compound	symmetry	theory	volume [Å3/atom]	observed
titanium(III) nitride (TiN)	-	MEAM (force field)	9.5	volume 9.49 Å³/atom (diffraction)
CuSn3O4	P4mm	vdW-DF-cx	16.4	-
GaAlAsSb	Pmm2	PET-OMat-S (machine-learned potential)	26.8	-
AuCu3-type LaBi3	-	r²SCAN	31.4	-